Calculated properties

Experiment gives PbTiO3 (P4mm) a volume of 12.62 Å³/atom (298 K, diffraction). At the PET-OMat-S (machine-learned potential) level, cubic PbTiO$_3$ shows a cell volume per atom of 12.5 Å3/atom.

At the r2SCAN+D3(BJ) level, BiTeCl in #186 (under biaxial strain of +1.6% in the (0001) plane) shows a cell volume per atom of 33.3 Å3/atom.

According to PBEsol, Mo$_2$F$_5$ in #15 (remark: not the ground state) has a cell volume per atom of 15.6 Å3/atom.

Experimentally, BN (P63/mmc) has a volume of 9.04 Å³/atom (diffraction). At the LDA level, h-BN shows a cell volume per atom of 8.8 Å3/atom.

At the PBE level, TaNb$_3$N$_4$ in #25 shows a cell volume per atom of 10.9 Å3/atom.

At the PET-OMat-S (machine-learned potential) level, Si$_5$Ge$_3$ in #215 (under biaxial strain of -1% in the (110) plane) shows a cell volume per atom of 21.2 Å3/atom.

According to LDA, GeBiSb$_3$S$_7$ in #156 (under 2 GPa) has a cell volume per atom of 21.6 Å3/atom.

Experimentally, unstrained Sb2Te3 (R-3m) has a volume of 31.24 Å³/atom (diffraction). At the PBE+D3(BJ) level, Sb$_2$Te$_3$ in #166 (under biaxial strain of -4.5% in the (0001) plane) shows a cell volume per atom of 30.1 Å3/atom.